First-principles data

alpha-stannous sulfide (space group Pnma), -2% (100) biaxial strain by HSEsol → theoretical smallest direct gap 1.559 eV; vs experiment: unstrained SnS (orthorhombic, Pnma): smallest direct gap 1.3 eV
L12 Pt3In (space group Pm-3m) by DFT-LDA → volume 15.5 Å³/atom; vs experiment: volume 15.86 Å³/atom (diffraction)
ordered Cd₀.₅Hg₀.₅Se₀.₂₅S₀.₅Te₀.₂₅ (space group Pm), uniaxial [010] strain of -1% by Hartree-Fock → volume 30.9 Å³/atom
CdRhNiHg (space group F4̄3m) by MACE-MPA-0 (machine-learned potential) → volume 16.4 Å³/atom
LuOI (lutetium oxide iodide) (space group P4/nmm), with the lattice vectors of LaOI by DD-r²SCANH → theoretical band gap 4.88 eV
W₃Ta (space group P4/mmm) by r2SCAN meta-GGA → elastic Debye temperature 343.1 K
Mg3ZrIr4 (space group P4/mmm) by r2SCAN meta-GGA → density of states within about 0.2 eV of the Fermi level 0.329 states/eV per atom
ordered Cu₂Sn₀.₅Ge₀.₅S₃ (space group Cm), +2% (100) biaxial strain by HSE06 hybrid DFT → volume 20.0 Å³/atom
9R copper by PET-OMAD-S (machine-learned potential) (remark: without LO-TO splitting) → highest zone-center phonon frequency 227 cm-1
MgRuIrSn (space group Imm2) by HISS → theoretical band gap 0.00 eV
rhombohedral tetraaluminium tricarbide, +1.5% biaxial strain parallel to (112̄0), zero out-of-plane strain by PBEsol+D3 → theoretical smallest direct gap 1.847 eV
NiAl₅ (space group P3̄m1) by DFT-LDA → theoretical band gap 0.00 eV